DFT results

MACE-MPA-0+D3(BJ) (machine-learned potential) predicts that SiP2O7 (P21/c) has a volume of 10 Å³ per atom. Experiment gives SiP2O7 (P63) a volume of 11.48 Å³/atom (diffraction).
rev-vdW-DF2 gives AgPS3 (C2/m) a hole mass (harmonic mean over directions) of 1.265 m_e.
GGA-PBE gives TaN (P63/mmc) a volume of 11 Å³ per atom. Experimentally, it has a volume of 9.89 Å³/atom (diffraction).
MACE-MPA-0 (machine-learned potential) predicts that CdSnP2 (P-4m2) (under 2 GPa pressure) (remark: without LO-TO splitting) has a top optical phonon of 311 cm⁻¹.
GGA-PBEsol gives hexagonal diamond Si (ε_biax = +3.6% in the (0001) plane) a calculated smallest direct gap of 0.337 eV. Experiment gives unstrained Si (diamond structure, Fd-3m) a smallest direct gap of 3.35 eV (at Gamma point).
r²SCAN predicts that zinc-blende GaP (F-43m) (remark: without LO-TO splitting) has a top optical phonon of 362 cm⁻¹. As measured, it has a highest zone-centre phonon of 367 cm⁻¹ (zinc blende, Raman spectroscopy).
GGA-PBE predicts that Sr2RuNbO6 (P4/mmm) has a volume of 13 Å³ per atom.
r²SCAN+rVV10 predicts that ZrSi2C3 (P3m1) has an energy of formation of 0.4 eV per atom.